First-principles data

Crystal	Symmetry	Method	Volume [Å³/atom]	expt.
CaC2-II	C2/c	HSE06	16.1	CaC2 (P-1): volume 16.32 Å³/atom (diffraction)
strontium copper germanide (Sr2CuGe)	No. 160	MACE-MPA-0 (machine-learned potential)	33.1	-
magnesium zinc oxide (MgZnO2)	No. 59	MACE-MPA-0 (machine-learned potential)	9.9	-
CaW2O6	P-31m	r2SCAN	13.0	-
AgCd2AlSe4	I-42m	r2SCAN	26.7	-
famatinite-type Cu3SbSe4	-	PBEsol	22.3	volume 22.59 Å³/atom (diffraction)
C20H10N4O2	No. 2	r²SCAN+D3(BJ)	9.8	volume 10.30 Å³/atom (296 K, diffraction)
LiGaS2	I-42d	vdW-DF2	21.7	LiGaS2 (Pna21): volume 19.90 Å³/atom (diffraction)
B2 RhAl	Pm-3m	LAK	13.6	-
V-Mo compound V4Mo3	No. 139	r2SCAN	14.2	-
Cr-Fe-Tl compound CrFe5Tl2	No. 139	PBEsol	13.8	-
Cd4SeSTe2	No. 39	WC	30.2	-